{"compound": "Ge2Se3", "space_group": "P21/c", "method": "r²SCAN+rVV10", "bulk modulus [GPa]": 23}
{"compound": "SrAuAl6", "space_group": "P4/mmm", "method": "r2SCAN meta-GGA", "bulk modulus [GPa]": 76}
{"compound": "Ba2CaI6", "space_group": "P21/c", "method": "r2SCAN meta-GGA", "bulk modulus [GPa]": 16}
{"compound": "PtIn5", "space_group": "I4/mcm", "system": "no spin", "method": "r²SCAN+rVV10", "bulk modulus [GPa]": 76}
{"compound": "spinel cadmium manganite", "method": "r2SCAN meta-GGA", "bulk modulus [GPa]": 130}
{"compound": "CaCdTe2", "space_group": "I-42d", "method": "r²SCAN+rVV10", "bulk modulus [GPa]": 33}
{"compound": "Y3Cu4Ge4", "space_group": "Immm", "method": "r2SCAN meta-GGA", "bulk modulus [GPa]": 106}
{"compound": "Ag2MgGeS4", "space_group": "I-4", "method": "r²SCAN+rVV10", "bulk modulus [GPa]": 64}
{"compound": "TaNb2W2", "space_group": "Cmcm", "method": "r2SCAN meta-GGA", "bulk modulus [GPa]": 230}
{"compound": "Ti6VO12", "space_group": "P1", "method": "r²SCAN+U", "bulk modulus [GPa]": 205}
{"compound": "CuZn2AlSe4", "space_group": "I-42m", "method": "r2SCAN meta-GGA", "bulk modulus [GPa]": 68}
{"compound": "eta-carbide Nb3Cr3C", "method": "r2SCAN meta-GGA", "bulk modulus [GPa]": 250}
{"compound": "FeSiB", "space_group": "C2/m", "method": "r2SCAN meta-GGA", "bulk modulus [GPa]": 212}
{"compound": "tavorite LiV(PO4)(OH)", "method": "r²SCAN+U+rVV10", "bulk modulus [GPa]": 96}
{"compound": "B2 CaCd", "method": "r2SCAN meta-GGA", "bulk modulus [GPa]": 35}
{"compound": "potassium magnesium trichloride", "space_group": "Pm-3m", "method": "r²SCAN+rVV10", "bulk modulus [GPa]": 38}
{"compound": "Ca2CoTeO6", "space_group": "P21/c", "method": "r²SCAN+U", "bulk modulus [GPa]": 147}
{"compound": "K2NiF4-type Ba2RuO4", "space_group": "I4/mmm", "method": "r2SCAN meta-GGA", "bulk modulus [GPa]": 120}
{"compound": "Sc3FeAl3Ge2", "space_group": "P-62m", "method": "r2SCAN meta-GGA", "bulk modulus [GPa]": 103}
{"compound": "BaMn2Ru4O11", "space_group": "C2/c", "method": "r2SCAN meta-GGA", "bulk modulus [GPa]": 177}
{"compound": "CoNi", "space_group": "Fd-3m", "method": "r2SCAN meta-GGA", "bulk modulus [GPa]": 220}
{"compound": "TbTi4N6", "space_group": "Cmcm", "method": "r2SCAN meta-GGA", "bulk modulus [GPa]": 239}
{"compound": "monoclinic gadolinium orthoniobate", "experiment": "bulk modulus = 164 GPa (powder, high-pressure X-ray diffraction)", "method": "r2SCAN meta-GGA", "bulk modulus [GPa]": 144}
{"compound": "fergusonite YNbO4", "space_group": "C2/c", "method": "r2SCAN meta-GGA", "bulk modulus [GPa]": 150}